Computed values

When AlGaCO in R3m (under 5 GPa pressure) is calculated with DFT (PBEsol) (remark: without LO-TO splitting), the top optical phonon is 719 cm-1. We ran PET-OMat-S (machine-learned potential) on PbCdSSe in R3m (under 1 GPa pressure) (remark: without LO-TO splitting) and found that its top optical phonon is 204 cm-1. When Y₂GeSiO₇ in Cm is calculated with SevenNet-l3i5+D3(BJ) (machine-learned potential) (remark: without LO-TO splitting), the top optical phonon is 992 cm-1. When ZnCO3 in R-3c (on the lattice of CdCO3) is calculated with DFT (PBE) (remark: without LO-TO splitting), the top optical phonon is 1266 cm-1. We ran PET-OMat-S (machine-learned potential) on MgCdHgSe₃ in P3m1 (remark: without LO-TO splitting) and found that its top optical phonon is 272 cm-1. We ran EAM (force field) on titanium aluminide (TiAl) in P6̄m2 (-2% biaxial strain parallel to (0001)) (remark: without LO-TO splitting) and found that its top optical phonon is 285 cm-1. We ran DFT (PBEsol) on GaAlO₃ in R32 (+1.5% biaxial strain parallel to (0001)) (remark: without LO-TO splitting) and found that its top optical phonon is 679 cm-1. We ran DFT (PBEsol) on a sheet of ScAlO3 (remark: without LO-TO splitting) and found that its top optical phonon is 800 cm-1. Experimentally, BP (zinc blende, F-43m) has a highest zone-centre phonon of 794 cm⁻¹ (300 K, Raman scattering). When boron phosphide (BP) in P6̄m2 is calculated with DFT (LDA) (remark: without LO-TO splitting), the top optical phonon is 996 cm-1. When a two-dimensional (2D) nanosheet of molybdenum diselenide (MoSe₂) (+2% equibiaxial in-plane strain) is calculated with DFT (PBEsol) (remark: without LO-TO splitting), the top optical phonon is 350 cm-1. When TaSbO₅ in C2/m is calculated with SevenNet-l3i5 (machine-learned potential) (remark: without LO-TO splitting), the top optical phonon is 940 cm-1. When Hf₂ZrMoN₄ in P3m1 is calculated with PET-OMat-S (machine-learned potential) (remark: without LO-TO splitting), the top optical phonon is 468 cm-1. Experimentally, Si0.5Ge0.5 (diamond-type random alloy, Fd-3m) has a highest zone-centre phonon of 490 cm⁻¹ (film, 300 K, Raman scattering). When ordered Si₀.₅Ge₀.₅ in P6₃mc is calculated with Tersoff (force field) (remark: without LO-TO splitting), the top optical phonon is 506 cm-1. When TlNaI₂ in P4/mmm (same cell size and shape as TlInI₂) is calculated with DFT (LDA) (remark: without LO-TO splitting), the top optical phonon is 109 cm-1. We ran SevenNet-0+D3(BJ) (machine-learned potential) on ordered Sn₀.₂₅Ge₀.₂₅Si₀.₅O₂ in Cmm2 (remark: without LO-TO splitting) and found that its top optical phonon is 871 cm-1. We ran DFT (PBEsol) on a sheet of Sn2GeZnO4 (remark: without LO-TO splitting) and found that its top optical phonon is 562 cm-1. When K₂NaGaAs₂ in Ibam is calculated with PET-MAD-S 1.6+D3(BJ) (machine-learned potential) (remark: without LO-TO splitting), the top optical phonon is 236 cm-1. In the lab, ZrO2 (monoclinic, P21/c) at ambient pressure shows a highest zone-centre phonon of 757 cm⁻¹ (highest Raman-active mode, Raman spectroscopy). When c-zirconium dioxide (under 3 GPa pressure) is calculated with DFT (PBE) (remark: without LO-TO splitting), the top optical phonon is 559 cm-1. When K3Cl2I in P-6m2 is calculated with DFT (LDA) (remark: without LO-TO splitting), the top optical phonon is 195 cm-1. When LaAgOTe in P3m1 is calculated with MACE-MPA-0 (machine-learned potential) (remark: without LO-TO splitting), the top optical phonon is 324 cm-1. When PbHgSSe in R3m is calculated with SevenNet-l3i5 (machine-learned potential) (remark: without LO-TO splitting), the top optical phonon is 189 cm-1. We ran PET-OMat-S (machine-learned potential) on LaMnAg₂ in P4/mmm (remark: without LO-TO splitting) and found that its top optical phonon is 155 cm-1. When ordered MgSe₀.₈Te₀.₂ in I4̄m2 is calculated with PET-OMAD-S (machine-learned potential) (remark: without LO-TO splitting), the top optical phonon is 306 cm-1. We ran DFT (PBE) on ordered Ta₀.₅Nb₀.₅W in F4̄3m (under 6 GPa pressure) (remark: without LO-TO splitting) and found that its top optical phonon is 240 cm-1.